Q: What does DFT (r2SCAN) give for a sheet of AsO2?
A: The computed widest DOS gap near the Fermi level E_F is 4.221 eV and the computed energy gap between occupied and unoccupied states is 4.221 eV.

Task: estimate the r²SCAN+rVV10 result for a vanadium substitutional on chromium in scheelite-type SrCrO4 (1 out of 4).
Answer: computed widest DOS gap near the Fermi level E_F 2.406 eV and computed energy gap between occupied and unoccupied states 0.090 eV
When undoped SrCrO4 (P21/c) is measured, the band gap is 2.44 eV (powder, UV-visible diffuse reflectance).

Q: What does HSE12 give for an arsenic substitutional on sulfur in Al2 S1 Se2 in I41md (1 out of 6)?
A: The computed widest DOS gap near the Fermi level E_F is 2.071 eV, the computed energy gap between occupied and unoccupied states is 2.071 eV, the total spin magnetic moment of the cell is 1 μ_B and the highest spin moment of any atom is 0.433 μ_B.

Task: estimate the DFT-PBEsol result for a neutral selenium vacancy (site 3 of 3) in Ag1 Cs1 P1 Se3 in P21/c (24 atoms per supercell).
Answer: computed widest DOS gap near the Fermi level E_F 1.568 eV and computed energy gap between occupied and unoccupied states 1.568 eV
Measurements on undoped Ag1 Cs1 P1 Se3 (P21/c) find a band gap of 2.55 eV (powder, 295 K, diffuse reflectance).

Q: What does RS-DDH give for delafossite CuAlO2 in R-3m?
A: The computed widest DOS gap near the Fermi level E_F is 3.743 eV and the computed energy gap between occupied and unoccupied states is 3.743 eV.

Q: What does DSH give for Ga3 In2 N5 in Imm2?
A: The computed widest DOS gap near the Fermi level E_F is 1.949 eV and the computed energy gap between occupied and unoccupied states is 1.949 eV.
In the lab, Ga3 In2 N5 (alloy, P63mc) shows a band gap of 2.05 eV (film, optical transmission).

Task: estimate the hybrid DFT (HSE06) result for Ge5 Si3 in Pm.
Answer: computed widest DOS gap near the Fermi level E_F 0.848 eV and computed energy gap between occupied and unoccupied states 0.848 eV

Task: estimate the DFT (LDA) result for Cs1 F4 Mn1 in P4/n.
Answer: computed widest DOS gap near the Fermi level E_F 0.982 eV and computed energy gap between occupied and unoccupied states 0.982 eV